Compound & Symmetry & measured & Method & Net moment [μB/atom] \\
\hline
Pt3Ti5 & P63/mcm & - & r²SCAN & 0.0 \\
V3K2CsF12 & P-1 & - & r2SCAN+U & 0.3 \\
Fe2MnY2 & Pmmn & - & r²SCAN & 0.0 \\
Pt5MnP & P4/mmm & saturation moment per atom = 0.6414 μB (layered tetragonal, single crystal, in a saturating field, 2 K, magnetisation) & r²SCAN & 0.7 \\
Ir6MnV & P4/mmm & - & r²SCAN & 0.4 \\
Cu2Ni9Fe & P4/mmm & - & r²SCAN & 0.7 \\
ZnCoFe2C & C2/m & - & r²SCAN & 0.0 \\
Ni9Mn2W & P4/mmm & - & r²SCAN & 0.0 \\
PbRuF7 & P-1 & - & r2SCAN+rVV10 & 0.0 \\
Bi3AgLa5 & P63/mcm & - & r2SCAN+rVV10 & 0.2 \\
Ir5RuV6 & P2/m & - & r²SCAN & 0.0 \\
Au8Ni4Sr & I4/mmm & - & r²SCAN & 0.0 \\
Ti6MoIn & R-3m & - & r²SCAN & 0.0 \\
Sr2CuWO6 & I4/m & - & r²SCAN & 0.0 \\
Cr5LiTe8 & F-43m & - & r2SCAN+rVV10 & 1.1 \\
Y2CuIn3 & Cm & - & r²SCAN & 0.1 \\